Computed values

With r2SCAN+rVV10, we obtain for Na$_{2}$Cu$_{2}$TeO$_{6}$ (C2/m, #12) a net spin moment of 0.00 Bohr magnetons per atom. Calculations on V$_{8}$CrAu$_{2}$Al (Pmmm, #47) with DFT-PBE yield a net spin moment of 0.00 Bohr magnetons per atom. Calculations on LaTiY$_{2}$O$_{6}$ (P3m1, #156) (at the lattice parameters of LaLuY$_{2}$O$_{6}$) with DFT-PBE yield a net spin moment of 0.10 Bohr magnetons per atom. Calculations on GdAuSn (F$\bar{4}$3m, #216) (at the lattice parameters of ScAuSn) with DFT-HSE06 yield a net spin moment of 2.34 Bohr magnetons per atom. Calculations on CoCuIn$_{2}$ (P$\bar{6}$m2, #187) (at p = 12 GPa) with revPBE yield a net spin moment of 0.14 Bohr magnetons per atom. Calculations on VHfSSe3 (Pm) with PBE+D3(BJ) yield a net spin moment of 0.19 Bohr magnetons per atom. Measurements on unstrained BiMnO3 (monoclinic perovskite, C2/c) find a saturation moment per atom of 0.72 μB. With DFT-PBEsol, we obtain for BiMnO$_{3}$ (R3c, #161) (at the lattice parameters of BiNiO$_{3}$) a net spin moment of 0.77 Bohr magnetons per atom. With DFT-PBE, we obtain for a sheet of W$_{2}$VS$_{5}$Se a net spin moment of 0.06 Bohr magnetons per atom. Calculations on MnSnSe3 (R3) (+1% uniaxial strain along [0001]) with WC yield a net spin moment of 0.70 Bohr magnetons per atom. With DFT-PBEsol, we obtain for W$_{3}$Mo$_{3}$Co$_{7}$ (R3m, #160) (uniaxial strain ε = +2% along [0001]) a net spin moment of 0.14 Bohr magnetons per atom. With DFT-r2SCAN, we obtain for Cs$_{4}$Fe$_{3}$NiF$_{12}$ (Im$\bar{3}$m, #229) a net spin moment of 0.50 Bohr magnetons per atom. Calculations on Fe$_{2}$PtPd (Pmmm, #47) with DFT (LDA) yield a net spin moment of 1.54 Bohr magnetons per atom. With DFT-PBEsol, we obtain for a sheet of CoTiO$_{2}$Br$_{2}$ a net spin moment of 0.49 Bohr magnetons per atom. In experiments on NiFe (alloy, Fm-3m), the saturation moment per atom is 1.64 μB (magnetic induction). Calculations on L10 NiFe (P4/mmm, #123) with DFT-r2SCAN yield a net spin moment of 1.75 Bohr magnetons per atom. Experimentally, MnNiO3 (R-3) has a saturation moment per atom of 0.152 μB (0 K). Calculations on ilmenite-type MnNiO$_{3}$ with PBEsol+U yield a net spin moment of 0.20 Bohr magnetons per atom. Calculations on CoVO$_{2}$F$_{4}$ (P3$_{1}$, #144) with PBE+U yield a net spin moment of 0.17 Bohr magnetons per atom. With r2SCAN+rVV10, we obtain for HgMn3Te4 (P-3m1) a net spin moment of 1.53 Bohr magnetons per atom. With PBE+U, we obtain for Pb$_{2}$FeTaO$_{6}$ (P4/mmm, #123) ([110], [001] shear strain component = +1.8%) (remark: not the ground state) a net spin moment of 0.50 Bohr magnetons per atom. In experiments on Ni (bcc, Im-3m), the saturation moment per atom is 0.52 μB (film under 3.5 nm thick on GaAs(001)). Calculations on Ni (Im$\bar{3}$m, #229) with DFT-PBE yield a net spin moment of 0.54 Bohr magnetons per atom. Experiment gives Ni0.8Mn0.2 (alloy) a saturation moment per atom of 0.43 μB (96 K, at elevated temperature, not extrapolated to 0 K, magnetization). With DFT (LDA), we obtain for MnNi4 (I4/mmm) a net spin moment of 1.00 Bohr magnetons per atom. When Ni0.75Pd0.25 (alloy, Fm-3m) at ambient pressure is measured, the saturation moment per atom is 0.59 μB. Calculations on Ni$_{3}$Pd (Cmmm, #65) (at p = 16 GPa) with WC yield a net spin moment of 0.49 Bohr magnetons per atom. With DFT-PBEsol, we obtain for Rb$_{2}$CrF$_{6}$ (Fm$\bar{3}$m, #225) (+1% (001) biaxial strain) a net spin moment of 0.22 Bohr magnetons per atom. Experiment gives Co2FeAl (Fm-3m) a saturation moment per atom of 1.38 μB. With DFT (LDA), we obtain for full-Heusler Co$_{2}$FeAl a net spin moment of 1.24 Bohr magnetons per atom. Calculations on Fe$_{2}$PtNi (I4/mmm, #139) with DFT-r2SCAN yield a net spin moment of 1.79 Bohr magnetons per atom. With DFT-PBE, we obtain for MnFeNi6 (P4/mmm) (-3% biaxial strain in the (001) plane) a net spin moment of 1.19 Bohr magnetons per atom. Calculations on TiMnGa$_{2}$ (Cmmm, #65) with DFT-r2SCAN yield a net spin moment of 0.67 Bohr magnetons per atom. With DFT (LDA), we obtain for WCrCN (I$\bar{4}$m2, #119) a net spin moment of 0.39 Bohr magnetons per atom. With DFT-r2SCAN, we obtain for full-Heusler MoCo$_{2}$Ge a net spin moment of 1.00 Bohr magnetons per atom. Calculations on Mn$_{2}$OTe (R$\bar{3}$m, #166) with DFT-PBEsol yield a net spin moment of 0.00 Bohr magnetons per atom. Calculations on MnPtAgGa (F$\bar{4}$3m, #216) with PW91 yield a net spin moment of 0.99 Bohr magnetons per atom. When unstrained Fe0.2Co0.8 (alloy) is measured, the saturation moment per atom is 1.95 μB. With DFT-PBE, we obtain for FeCo4 (I4/mmm) (-2% uniaxial strain along [100]) a net spin moment of 1.76 Bohr magnetons per atom. Calculations on HfMo2ReS8 (P3m1) (-3% uniaxial strain along [0001]) with DFT (LDA) yield a net spin moment of 0.00 Bohr magnetons per atom.